First-principles data

[PBEsol] monoclinic HgZn₂CdSeTe₃ (space group Cm), -1% biaxial strain in the (001) plane (remark: without LO-TO splitting): highest zone-center phonon frequency = 189 cm-1
[r2SCAN] CdGa2S4 (space group P-42m) (remark: without LO-TO splitting): highest zone-center phonon frequency = 349 cm-1; vs experiment: CdGa2S4 (I-4): highest zone-centre phonon = 367 cm⁻¹ (infrared reflectivity)
[r2SCAN] rhombohedral barium hexafluoronickelate(IV) (space group R3̄m), -1% uniaxial strain along [1-100] (remark: without LO-TO splitting): highest zone-center phonon frequency = 636 cm-1
[r2SCAN] tetragonal AlZr₂Cd (space group P4/mmm) (remark: without LO-TO splitting): highest zone-center phonon frequency = 316 cm-1
[PET-OMAD-S+D3(BJ) (machine-learned potential)] rhombohedral Be₃Cd₂S₂Te₃ (space group R3m) (remark: without LO-TO splitting): highest zone-center phonon frequency = 525 cm-1
[r2SCAN] rhombohedral InCsO₂ (space group R3̄m) (remark: without LO-TO splitting): highest zone-center phonon frequency = 461 cm-1
[HSE06] monoclinic Ta₄Ge₃Sn (space group Pm) (remark: without LO-TO splitting): highest zone-center phonon frequency = 238 cm-1
[HSE06] Ruddlesden-Popper ZrBa₂O₄ (space group I4/mmm), -4.5% biaxial strain in the (001) plane (remark: without LO-TO splitting): highest zone-center phonon frequency = 672 cm-1
[PET-OMat-S+D3(BJ) (machine-learned potential)] hexagonal AlRbSi (space group P6₃/mmc) (remark: without LO-TO splitting): highest zone-center phonon frequency = 435 cm-1
[PBEsol] orthorhombic BiCd₆Ba₂Sb (space group Amm2) (remark: without LO-TO splitting): highest zone-center phonon frequency = 161 cm-1
[LDA] tetragonal InY₂CaN (space group P4/mmm) (remark: without LO-TO splitting): highest zone-center phonon frequency = 412 cm-1
[r2SCAN] tetragonal magnesium boron nitride (space group P4/mmm), -1% biaxial strain in the (001) plane (remark: without LO-TO splitting): highest zone-center phonon frequency = 1785 cm-1
[r2SCAN] trigonal magnesium orthosilicate (space group P3̄m1), +2.4% uniaxial strain along [1-100] (remark: without LO-TO splitting): highest zone-center phonon frequency = 980 cm-1; vs experiment: unstrained Mg2SiO4 (Fd-3m): highest zone-centre phonon = 834 cm⁻¹ (Raman)
[HSE06] hexagonal CuIn (space group P6₃/mmc) (remark: without LO-TO splitting): highest zone-center phonon frequency = 241 cm-1
[HSE06] orthorhombic GaNi₄Ti (space group Cmmm) (remark: without LO-TO splitting): highest zone-center phonon frequency = 412 cm-1
[r2SCAN] cubic AlSr₂AsO₆ (space group Fm3̄m), -1% uniaxial strain along [111] (remark: without LO-TO splitting): highest zone-center phonon frequency = 809 cm-1